When Hf₂TiO₆ (space group Immm) is calculated with DFT (PBEsol), the longest distance from Ti to its first shell of neighbours is 2.127 Å.
When LaRh₃B (space group Pm3̄m) (uniaxially strained by +1.5% along [001]) is calculated with DFT (PBEsol), the density is 10.03 g/cm³, the mean distance to the nearest neighbour is 2.286 Å, the shortest distance from B to its first shell of neighbours is 2.104 Å, the longest distance from B to its first shell of neighbours is 2.144 Å and the mean transverse strain is -0.384 %.
When Cu₂InAlO₄ (space group P3̄m1) is calculated with MACE-MPA-0 (machine-learned potential), the shear modulus (Hill average) is 42.74 GPa, the Young's modulus (Hill average) is 115.5 GPa, the elastic constant C11 is 172.8 GPa, the elastic constant C12 is 81.49 GPa, the elastic constant C13 is 87.92 GPa and the elastic constant C33 is 378.5 GPa.
When MoRh3 (space group Pm-3m) (on the lattice of NbRh3) is calculated with r2SCAN meta-GGA, the density of states within about 0.2 eV of the Fermi level is 0.925 states/eV per atom, the mean Fermi velocity is 3.842 10⁵ m/s, the shear modulus (Hill average) is 145.2 GPa, the Young's modulus (Hill average) is 366.0 GPa, the elastic constant C11 is 408.1 GPa and the elastic constant C12 is 178.2 GPa.
We ran DFT (PBE) on Nb₂C (space group P3̄m1) (lattice fixed to that of Sc₂C) and found that its calculated band gap is 0.0 eV. When unstrained NbC0.5 (alloy, orthorhombic) is measured, the band gap is 0 eV (a metal, no gap).
When L12 Pt3Zn (space group Pm-3m) is calculated with DFT (PBEsol), the volume is 15 Å³ per atom. Measurements on it find a volume of 14.75 Å³/atom (diffraction).
When TaNbN₂ (space group P6̄) is calculated with RPBE, the volume is 12 Å³ per atom.
When NbRh (space group P4/mmm) is calculated with r2SCAN meta-GGA, the volume is 16 Å³ per atom. In the lab, it shows a volume of 15.38 Å³/atom (diffraction).
We ran GLLB-SC on alpha-cristobalite-like CO2 (space group P41212) (+1.5% uniaxial strain along [001]) and found that its calculated band gap is 10.4 eV.
When Li₂HfO₃ (space group C2/m) (+1% (001) biaxial strain) is calculated with DFT (PBEsol), the volume is 11 Å³ per atom.
When a freestanding sheet of GeSe (both in-plane lattice constants changed by +2%) is calculated with DFT (PBE), the mean distance to the nearest neighbour is 2.536 Å, the height between the outermost atoms is 2.559 Å, the shortest distance from Se to its first shell of neighbours is 2.536 Å and the longest distance from Se to its first shell of neighbours is 2.679 Å.
We ran DFT (PBE) on ScAlN₂ (space group P4/mmm) (+2% (110) biaxial strain) (remark: doubtful) and found that its lowest optical phonon at the zone centre (negative if imaginary) is -116.9 cm⁻¹ and its mean electronic relative permittivity is 9.331.
When CaHfFe₄ (space group F4̄3m) is calculated with rev-vdW-DF2, the density of states within about 0.2 eV of the Fermi level is 0.804 states/eV per atom, the spin polarisation near the Fermi level is 17.31 % and the largest spin moment on one atom is 1.562 μB.
When In₃GaN₄ (space group Pm) (-0.75% (001) biaxial strain) is calculated with CHGNet 0.3.0+D3(BJ) (machine-learned potential), the volume is 14 Å³ per atom.
When Ni₃Cu₃Sn₂ (space group Pm) (uniaxially strained by -1% along [100]) is calculated with r2SCAN meta-GGA, the volume is 13 Å³ per atom.
When PbP (space group Fm3̄m) (external pressure of 4 GPa) is calculated with DFT (PBE), the density of states within about 0.2 eV of the Fermi level is 0.351 states/eV per atom and the mean Fermi velocity is 13.27 10⁵ m/s.
We ran r2SCAN meta-GGA on NiMgN2Cl2 (space group Amm2) and found that its density of states within about 0.2 eV of the Fermi level is 0.351 states/eV per atom.
When Cd₄SSe₂Te (space group Pmm2) (uniaxially strained by -2% along [010]) is calculated with optB88-vdW, the calculated band gap is 0.3 eV.
When In₃GaSe₂S₂ (space group P3m1) is calculated with PBE+D3, the mean electron effective mass is 0.12 electron masses.
When ZrSi3C2Ge2 (space group R3m) is calculated with DFT (PBEsol), the volume is 15 Å³ per atom.
When Pb₂CuCdO₄ (space group P4/mmm) (external pressure of 3 GPa) is calculated with DFT-LDA, the volume is 15 Å³ per atom.
We ran SevenNet-0 (machine-learned potential) on SiCO4 (space group P2) (+4.5% biaxial strain in the (001) plane, other dimensions held) and found that its energy relative to the unstrained cell is 24.66 meV/atom and its mean in-plane stress, positive in tension is 8.274 GPa.
When SnSi₃C₂Ge₂ (space group P3m1) (+1% (0001) biaxial strain) is calculated with DFT-LDA, the strain normal to the (0001) plane is -0.350 %.
When Ga₂AlN₃ (space group P6₃mc) (-3% (101̄0) biaxial strain) is calculated with mBJ, the hole mass (harmonic mean over directions) is 0.722 m_e.
We ran DFT-LDA on a freestanding sheet of GeBiSbTe₄ (in-plane uniaxial ε = +2%, ⊥ shortest lattice translation) (remark: doubtful) and found that its ionization potential is 5.6 eV.
When Sn3GeO8 (space group P2) is calculated with PBEsol+U (remark: doubtful), the hole mass (harmonic mean over directions) is 2.393 m_e.
We ran DFT (PBE) on NaNbS2 (space group P63/mmc) (+3% biaxial strain in the (10-10) plane) and found that its volume is 19 Å³ per atom. When unstrained NaNbS2 (P63/mmc) is measured, the volume is 17.81 Å³/atom (diffraction).
When PbSb2O6-type SrSb2O6 (space group P-31m) is calculated with RPBE (remark: doubtful), the hole mass (harmonic mean over directions) is 4.359 m_e.
When ZrTaB₂ (space group P4/mmm) is calculated with MACE-MPA-0 (machine-learned potential) (remark: without LO-TO splitting), the highest zone-center phonon frequency is 580 cm⁻¹.
When Ga₃YN₄ (space group Amm2) is calculated with DFT (PBEsol), the calculated band gap is 1.0 eV.
We ran PBE+U on HfSnGeSiO₈ (space group Pmmm) and found that its calculated smallest direct gap is 1.283 eV.
We ran r2SCAN+rVV10 on InFe3O6 (space group R3) (remark: doubtful: it includes the strain energy of another functional's geometry) and found that its formation energy is -1.7 eV per atom.